Simulation summary

tetragonal V3NbFe2 [#123]; LDA; volume 12.4 Å³ per atom
trigonal Zr3TiC2Sn2 [#156], +3.6% uniaxial deformation along [11-20]; PET-OMAD-S (machine-learned potential); volume 17.1 Å³ per atom
tetragonal AgPtAu6 [#139]; EAM (force field); volume 16.6 Å³ per atom
orthorhombic Mg3SSeTe [#44]; PBEsol; volume 27.0 Å³ per atom
orthorhombic TiRu3Al5 [#44], at 5 GPa; PBEsol; volume 16.1 Å³ per atom
triclinic C12H4I4O2S4 [#2], at 3 GPa; r2SCAN+D4; volume 14.7 Å³ per atom [experimental value: C12H4I4O2S4 (P-1) at ambient pressure: volume = 17.76 Å³/atom (300 K, diffraction)]
Zr2NbW8 [C2/m], at 6 GPa; r²SCAN; volume 16.6 Å³ per atom
cubic CoNi5S8 [#216], +1.6% uniaxial deformation along [110]; PBEsol; volume 14.3 Å³ per atom
triclinic C14H8AuBi6O2 [#2], at 3 GPa; HSE06+D3(BJ); volume 12.8 Å³ per atom
trigonal Hf2Pd3Si4 [#164]; AM05; volume 17.6 Å³ per atom
cubic Sc2Ni6B [#225]; PBEsol; volume 11.6 Å³ per atom
monoclinic Rb2GeBr3Cl2I [#8], ordering with Cm symmetry, 60% of pairs unlike; PBEsol; volume 31.9 Å³ per atom
M'-type lutetium tantalate, biaxially strained by +1.5% in the (010) plane; PBEsol; volume 12.0 Å³ per atom [experimental value: unstrained LuTaO4 (P2/c): volume = 11.92 Å³/atom (diffraction)]
tetragonal MnFe4Co2Ni [#139]; r²SCAN; volume 11.6 Å³ per atom
tetragonal silver iron sulfide (AgFeS2) [#82]; PBEsol; volume 19.5 Å³ per atom [experimental value: AgFeS2 (I-42d): volume = 20.62 Å³/atom (diffraction)]
tetragonal Tl2MgCl2I2 [#139], at 1.5 GPa; HSE06; volume 30.6 Å³ per atom
tetragonal Al6VCrMn8 [#139]; r²SCAN (remark: doubtful); volume 14.0 Å³ per atom
rhombohedral CS14 [#166], at 6 GPa; PET-OMat-S+D3(BJ) (machine-learned potential); volume 19.6 Å³ per atom [experimental value: CS14 (R-3m) at ambient pressure: volume = 25.30 Å³/atom (diffraction)]
orthorhombic RuCo2GeSi2 [#38], +2% uniaxial deformation along [001]; SevenNet-0 (machine-learned potential); volume 12.0 Å³ per atom
orthorhombic Co21NiPt2 [#71], at 6 GPa; PBEsol; volume 10.6 Å³ per atom
Ir2InB [Cmcm]; PET-OMat-S (machine-learned potential); volume 14.1 Å³ per atom
tetragonal neptunium (Np) [#129], biaxially strained by +3.6% in the (001) plane; r2SCAN+SOC; volume 18.8 Å³ per atom [experimental value: unstrained Np (Pnma): volume = 19.22 Å³/atom (diffraction)]
hcp ruthenium [#194], biaxially strained by -0.8% in the (0001) plane; CHGNet 0.3.0 (machine-learned potential); volume 13.9 Å³ per atom [experimental value: unstrained Ru (P63/mmc): volume = 13.57 Å³/atom (diffraction)]
monoclinic V4Pd5Pt3 [#5]; r²SCAN; volume 14.3 Å³ per atom